DFT results

Q: What does rev-vdW-DF2 give for hexagonal TiNbSe₄ [P6̄m2]?
A: The mass density is 5.915 g/cc, the average nearest-neighbor distance ⟨d_NN⟩ is 2.590 angstrom, the lattice constant a is 3.467 angstrom, the c-axis length is 12.31 angstrom and the mean distance d_avg of the 6 nearest atoms from the Ti site is 2.570 angstrom.

Q: What does PET-OMAD-S (machine-learned potential) give for cubic La₂FeTiS₆ [Fm3̄m] (at 1.5 gigapascals)?
A: The volume per atom is 18.7 Å³ per atom.

Q: What does PBEsol give for cubic Mg₂TiO₄ (dimagnesium titanate) [Fd3̄m] (in the unit cell of Mg₂SiO₄)?
A: The hole effective mass (harmonic mean over directions) is 1.832 m_e.

Q: What does vdW-DF2 give for tolbachite (cupric chloride) [C2/m]?
A: The largest single-site spin moment (m_max) is 0.000 μB.
As measured, it has an ordered moment of 0.5 μB (for Cu, at 2 K, by neutron diffraction, on a powder).

Q: What does mBJ give for monoclinic In₃AlSb₂As₂ [C2] ((100) biaxial strain, ε = -1.6%)?
A: The theoretical direct band gap is 0.868 eV.

Q: What does revPBE give for tetragonal NiRu [P4/mmm] (in the unit cell of NiFe)?
A: The DOS near E_F (about ±0.2 eV) is 1.116 states/eV per atom, the mean Fermi velocity ⟨v_F⟩ is 4.379 10⁵ m/s and the largest single-site spin moment (m_max) is 0.000 μB.

Task: estimate the SevenNet-l3i5 (machine-learned potential) result for Ga6AlP3As4 [R3m].
Answer: G_VRH 33.23 GPa, VRH Young's modulus 85.14 GPa, elastic constant C11 114.5 GPa, elastic constant C12 43.81 GPa, elastic constant C13 35.11 GPa and elastic constant C33 126.7 GPa

Task: estimate the PBEsol result for hexagonal CuBi [P6₃/mmc] (+3.6% [11̄00] uniaxial strain, lateral dimensions fixed).
Answer: average nearest-neighbor distance ⟨d_NN⟩ 2.697 angstrom, smallest first-neighbour distance of copper 2.545 angstrom and longest Cu bond length in the first coordination shell 2.863 angstrom

Q: What does HSE06+D3(BJ) give for cubic LaHo₃N₄ [Pm3̄m]?
A: The theoretical bandgap is 0.24 eV.

Q: What does PBE give for Nb3Sb [Pm-3n] (-3.6% biaxial strain in the (001) plane)?
A: The elastic strain energy is 57.41 meV/atom and the average in-plane stress (tensile positive) is -14.55 GPa.

Task: estimate the PBE0@PBE result for zincblende zinc(II) sulfide [F4̄3m] ((111) biaxial strain, ε = +0.5%).
Answer: theoretical bandgap 4.00 eV
Experimentally, unstrained ZnS (zinc blende, F-43m) has a band gap of 3.7 eV.

Q: What does SCAN give for TiPt7Si8 [Pm] (remark: doubtful: it includes the strain energy of another functional's geometry)?
A: The ΔE_f is -0.79 eV per atom.

Q: What does PBEsol give for CsCl-type PdMn (remark: not the ground state)?
A: The mass density is 9.254 g/cc, the average nearest-neighbor distance ⟨d_NN⟩ is 2.659 angstrom, the lattice constant a is 3.071 angstrom and the mean distance d_avg of the 8 nearest atoms from the Mn site is 2.659 angstrom.
In experiments on PdMn (Pm-3m), a = 3.15 Å (diffraction).

Q: What does HSE06@PBE give for cubic cesium lead trichloride [Pm3̄m]?
A: The theoretical direct band gap is 2.908 eV.

Q: What does LDA give for rock-salt AlP [Fm-3m] (remark: doubtful: it includes the strain energy of another functional's geometry)?
A: The energy difference ΔE with respect to the wurtzite phase is 211.8 meV/atom.

Task: estimate the PBE result for Pb3Si3C4Ge2 [P3m1] (-2% uniaxial strain along [1-100]).
Answer: DOS near E_F (about ±0.4 eV) 0.179 states/eV per atom